When Cs$_{2}$HfCl$_{4}$Br$_{2}$ in C2/m (+3% biaxial strain in the (100) plane) is calculated with vdW-DF3-opt1, the average volume per atom is 31.9 A^3/atom. Experimentally, Bi2CuO4 (P4/ncc) has an ordered moment of 0.85 μB (for Cu, by neutron diffraction). We ran mBEEF on Bi$_{2}$CuO$_{4}$ in P4/ncc (remark: not the ground state) and found that its maximum site-projected spin moment is 0.619 μ_B. When TiNbNi$_{2}$Zn$_{2}$ in P$\bar{3}$m1 (at 20 GPa) is calculated with r²SCAN, the ΔV/V$_{0}$ is -9.238 %. When Mg$_{3}$BN$_{3}$ in P4/mmm (+1.5% biaxial strain in the (001) plane) is calculated with r2SCAN0, the calculated band gap is 2.13 eV. When MgIrAgIn in F$\bar{4}$3m is calculated with PBEsol, the average volume per atom is 16.8 A^3/atom. When ScGaN2 in C2/m is calculated with DD-RSH-CAM, the calculated band gap is 2.66 eV. We ran r²SCAN on Pb$_{2}$AlNbO$_{6}$ in Fm$\bar{3}$m (+1.2% shear strain between [001] and [110]) (remark: without LO-TO splitting) and found that its ω$_{max}$(Γ) is 814 cm⁻¹. When BaMgSbF in P4/nmm is calculated with PBEsol, the average volume per atom is 25.2 A^3/atom. When Cr$_{4}$Ru in I4/m (+1% biaxial strain in the (001) plane) is calculated with WC, the DOS within ~0.2 eV of E$_{F}$ is 1.179 states/eV per atom. We ran r²SCAN on Mo3Pt2Cu3 in P-4m2 and found that its ρ(300 K) is 33.9 μΩ-cm. When Nb$_{2}$W$_{2}$CN$_{3}$ in P3m1 is calculated with r2SCAN+SOC, the E$_{form}$ is -0.70 eV per atom. When RbClF in I4/mmm is calculated with HSE06, the lowest zone-center optical phonon frequency (negative if imaginary) is 46.97 cm⁻¹.